Simulation summary

Compound & Symmetry & System & Functional & Remark & Result & measured \\
\hline
rhombohedral Ge2Se3 & #166 & - & HSE06+D3 & - & theoretical bandgap 0.00 eV & Ge2Se3 (amorphous): optical gap = 1.8 eV \\
cubic SnCa6O8 & #225 & - & DFT (r2SCAN) & - & ion-clamped dielectric constant (r²SCAN) 3.35 & - \\
rhombohedral Bi2SeS2 & #166 & - & r²SCAN+rVV10 & - & volume per atom 27.1 Å^3/atom & - \\
tetragonal Ti3Ge2(221) slab & #127 & - & DFT (PBEsol) & - & WF 4.27 eV & - \\
monoclinic SnLiTe2 & #15 & - & r²SCAN+rVV10 & - & K_0 36 GPa & - \\
monoclinic SnFeLaCaO6 & #7 & - & hybrid DFT (HSE06) & - & theoretical bandgap 3.54 eV & - \\
monoclinic VIn8Sc7Se16 & #12 & - & HSEsol & - & theoretical density 5.47 g/cm^3; signed distance to the hull of all other phases (positive above) 72 meV atom⁻¹ & - \\
HfTe2 & P-3m1 & - & vdW-DF-cx & - & magnetization M 0.00 μB per atom & - \\
hexagonal WC & - & dilute Si solute & DFT (r2SCAN) & - & heat of solution of silicon on the carbon sublattice 3.12 eV; heat of solution of silicon on the carbon sublattice at the solubility limit 3.59 eV; Si_C defect relaxation volume ΔV_rel 9.8 Å^3 & - \\
body-centered cubic Au & - & - & DFT (r2SCAN) & - & volume per atom 17.6 Å^3/atom & Au (Fm-3m): volume = 16.96 Å³/atom (diffraction) \\
tetragonal Fe4Zr4Si7 & #139 & - & DFT (r2SCAN) & - & site magnetic moment (max.) 1.73 μB; volume magnetization μ_0M 0.00 T; absolute DOS spin polarization at E_F 0.00 %; energy gain of the FM state over the most stable alternative spin configuration -44 meV per magnetic atom & - \\
monoclinic TaCeSr2O6 & #12 & - & r²SCAN+rVV10 & the magnetic order is undecided & site magnetic moment (max.) 0.92 μB; volume magnetization μ_0M 0.08 T; energy gain of the FM state over the most stable alternative spin configuration 0.0 meV per magnetic atom & - \\
tetragonal ordered FeGe0.5Si0.5(103) slab & #123 & spin-unpolarized & DFT (PBEsol) & - & surface energy 1.81 J/m^2 & - \\
Zr3Ta3N & Fd-3m & interstitial O & DFT (LDA) & - & single-atom oxygen binding energy in the host 5.47 eV; volume occupied by a single inserted O atom 2.8 Å^3; O-induced change in net cell magnetic moment (one atom added) 0.00 μB & - \\
MgHg4Te5 & I-4m2 & Na on Hg's site & the study of a defect (r²SCAN, against HSE06's band edges) & - & ΔH_f of the defect at E_F = E_VBM + E_g/2 in its most favorable growth limit 0.70 eV & - \\
trigonal BiGeTe3 & #162 & - & DFT (r2SCAN) & - & ion-clamped dielectric constant (r²SCAN) 14.15 & - \\